First-principles data

Formula  Space group  Theory  Volume per atom [Å^3/atom]  measured
ThAlGe  P6₃/mmc  PBEsol  21.8  -
Y₂ONCl  I4̄m2  r²SCAN+D4  19.4  -
strontium tellurite (SrTeO₃)  P2₁/c  r2SCAN  17.4  SrTeO3 (C2): volume 17.89 Å³/atom (295 K, diffraction)
GdAc₄S₅  I4/m  r²SCAN+rVV10  26.8  -
Cd2PtTe2Br4  P-3m1  vdW-DF3-opt2  28.3  -
Sb2SiO5  Cmc21  r2SCAN  13.7  -
Cr₂Fe₃B₄  Immm  r2SCAN  8.9  -
BNH₂  R3m  r²SCAN+rVV10  6.5  BNH2 (P43212): volume 10.14 Å³/atom (diffraction)
ScFe4Si2  Pnnm  r2SCAN  13.2  -
Ba₂(O₂)F₂  C2/m  BEEF-vdW  19.0  -
ThAuCd  P6̄2m  r2SCAN  24.1  -
cesium orthoarsenate (Cs₃AsO₄)  I4̄3m  r2SCAN  24.6  Cs3AsO4 (Pnma): volume 23.30 Å³/atom (diffraction)
CsAc2CuS4  Cmcm  r2SCAN  29.5  -
Na₂InO₂F  P6₃/mmc  r2SCAN  12.4  -
Ho₃O₄Cl  R3̄m  r²SCAN+D4  15.2  -
Al₃BS₆  P1  r2SCAN  19.7  -